DFT results

compound, space group, case, functional, remark, result, experiment
Ba2Sr2Ti2Te7Se, P1, -, GLLB-SC, -, theoretical Eg 2.0 eV, -
RuRb₂ClBr₅, "I4mm, tetragonal", on the lattice of Cs2RuClBr5, PBEsol+SOC, -, total magnetic moment per atom 0.2 μB per atom, -
HgSnS2, R-3m, -, DFT (r2SCAN), -, ρ 7.047 g/cm3; average nearest-neighbor distance ⟨dNN⟩ 2.807 Å; a-axis length 4.018 Å; c-axis length 38.78 Å; mean Hg-site bond distance (CN = 6) 2.804 Å, -
TiBC, "P6₃/mmc, hexagonal", on the lattice of ScBC, r2SCAN+D3(BJ)-ATM, -, average DOS within approximately ±0.2 eV of the Fermi level 0.542 states/eV per atom; free-carrier plasma energy averaged over all directions 6.184 eV; ωp (basal plane) 6.046 eV; c-axis unscreened plasma energy 6.451 eV; ρ × λ (directional average) 6.627 10⁻¹⁶ Ω m²; resistivity–mean free path product in the basal plane 7.086 10⁻¹⁶ Ω m², -
ZrGe₅Ta₂C₂, "I4/mmm, tetragonal", -, hybrid DFT (HSE06), doubtful: the cell and its end members may not have kept one structure, enthalpy of mixing ΔH_mix from the Pm3̄m end members Zr₃TaC and Ge₃TaC -155.0 meV/atom, -
BiBaO₂I, "I4mm, tetragonal", +6.75% shear strain between [100] and [001], M08-HX, -, theoretical lowest direct bandgap 5.894 eV, -
Cu₂SOH₂, "Pmn2₁, orthorhombic", -, DFT (PBEsol), doubtful, hole eff. mass (directional harmonic avg.) 0.966 mₑ, -
TaMn2S6, C2/m, -, rVV10, -, theoretical Eg 0.0 eV, -
InLuO₃, "P2₁/m, monoclinic", -, DFT (r2SCAN), -, ρ 7.410 g/cm3; average nearest-neighbor distance ⟨dNN⟩ 2.123 Å; a-axis length 5.505 Å; lattice parameter b 3.484 Å; c-axis length 8.057 Å; conventional unit-cell parameter β 101.6 deg, InLuO3 (P63cm): density = 8.3 g/cm³
NbBaNO₂, "P4mm, tetragonal", -, SevenNet-0 (machine-learned potential), -, heat of formation -2.2 eV per atom, -
V₂MoS₆, "R3̄, rhombohedral", +2.4% uniaxial strain along [11-20], hybrid DFT (HSE06), -, theoretical Eg 0.0 eV, -
Na2O, P42/mnm, -, MACE-MPA-0+D3(BJ) (machine-learned potential), -, atomic volume 16 Å3/atom, Na2O (Fm-3m): volume = 14.25 Å³/atom (diffraction)
Mn₂BaP₂, "P3̄m1, trigonal", -, MVS, -, total magnetic moment per atom 1.2 μB per atom, -
ZrHf₂Ca₃O₉, "Cmmm, orthorhombic", -, SevenNet-l3i5 (machine-learned potential), -, softest optical mode frequency at q = 0 (negative if unstable) -176.8 cm^-1, -
BiLaCaTe, "R3m, rhombohedral", -, LAK, doubtful: it includes the strain energy of another functional's geometry, heat of formation -1.4 eV per atom, -
NiPtCo₂, "I4/mmm, tetragonal", "-3% biaxial strain in the (100) plane, other dimensions held", HISS, -, average DOS within approximately ±0.2 eV of the Fermi level 0.430 states/eV per atom; spin polarisation of the electronic states near the Fermi level -57.93 %; maximum spin magnetic moment on a single atom 2.392 μ_B; strain energy per atom 24.01 meV/atom; mean in-plane stress σ∥ (positive = tensile) -9.863 GPa, -
SnHfSiGeO7, P1, -1.2% uniaxial strain along [001], hybrid DFT (HSE06), -, theoretical lowest direct bandgap 4.181 eV, -
Bi₂CaO₄, "C2/m, monoclinic", -, MACE-MPA-0+D3(BJ) (machine-learned potential), -, maximum phonon frequency at Γ (simulation cell) 650.1 cm^-1, -
W₃Nb₂V, "P4/mmm, tetragonal", -, vdW-DF3-opt2, -, atomic volume 16 Å3/atom, -
pyrite-type ruthenium oxide, -, -, DFT (PBEsol), -, atomic volume 9 Å3/atom, RuO2 (P42/mnm): volume = 10.45 Å³/atom (diffraction)
POFCl₂, "P2₁/c, monoclinic", at 6 GPa, G0W0+BSE, -, lowest direct exciton binding energy 2.309 eV; lowest bright exciton energy 7.394 eV; refractive index n at 589 nm with electron-hole interaction 1.718, -
AlScF₆, "Fm3̄m, cubic", -, hybrid DFT (HSE06), -, theoretical Eg 9.2 eV, -
Ti4CdC2P, P-6m2, -, DFT (r2SCAN), -, basal-plane resistivity due to electron-phonon scattering at 300 K 20.61 μΩ-cm; phonon-limited resistivity along the c axis at 300 K 158.6 μΩ-cm; λep 0.372; electronic mean free path ℓ at 300 K 4.862 nm, -
AlSn3C3N, Pm, -, DFT (PBEsol), -, compression modulus 145 GPa, -